{"formula": "orthorhombic SrAlGaSe4", "sg": "Ama2", "xc": "HSE06 hybrid DFT", "calculated energy band gap [eV]": 3.38}
{"formula": "cubic Mg3NSb", "sg": "Pm-3m", "case": "(001) plane strained biaxially by +1.6%, remaining dimensions unchanged", "xc": "HSE06 hybrid DFT", "calculated energy band gap [eV]": 1.27, "experimental value": "Mg3NSb (Pm-3m): smallest direct gap = 1.3 eV (film, 295 K, optical absorption onset)"}
{"formula": "triclinic NbW4Mo", "sg": "P-1", "xc": "r2SCAN meta-GGA", "calculated energy band gap [eV]": 0.00}
{"formula": "rhombohedral BaSrICl3", "sg": "R3m", "xc": "HSE06 hybrid DFT", "calculated energy band gap [eV]": 5.80}
{"formula": "monoclinic In3Ga2P2Sb3", "sg": "C2", "case": "biaxially strained by +1.6% in the (010) plane", "xc": "GW (G₀W₀@HSE06)", "calculated energy band gap [eV]": 0.82}
{"formula": "rhombohedral PdNiBr6", "sg": "R-3", "xc": "r2SCAN meta-GGA", "remark": "not the ground state", "calculated energy band gap [eV]": 0.37}
{"formula": "CsNaCdTe2", "sg": "I-4m2", "xc": "DFT (PBEsol)", "calculated energy band gap [eV]": 1.11}
{"formula": "orthorhombic Ta5In3", "sg": "Cmmm", "xc": "HSE12s", "calculated energy band gap [eV]": 0.00}
{"formula": "rhombohedral KTlSn2Br6", "sg": "R3", "xc": "HSE06 hybrid DFT", "calculated energy band gap [eV]": 3.04}
{"formula": "orthorhombic ordered Ge0.5Si0.5O2", "sg": "Cmmm", "case": "(001) plane strained biaxially by -3%, remaining dimensions unchanged", "xc": "EV93", "calculated energy band gap [eV]": 4.33}
{"formula": "orthorhombic SiS2", "case": "uniaxial strain ε = -0.75% along [010]", "xc": "DD-PBE0", "calculated energy band gap [eV]": 4.49}
{"formula": "trigonal Pt5S3Se5Te2", "sg": "P3m1", "case": "biaxially strained by -2% in the (0001) plane", "xc": "r2SCAN-L", "calculated energy band gap [eV]": 0.00}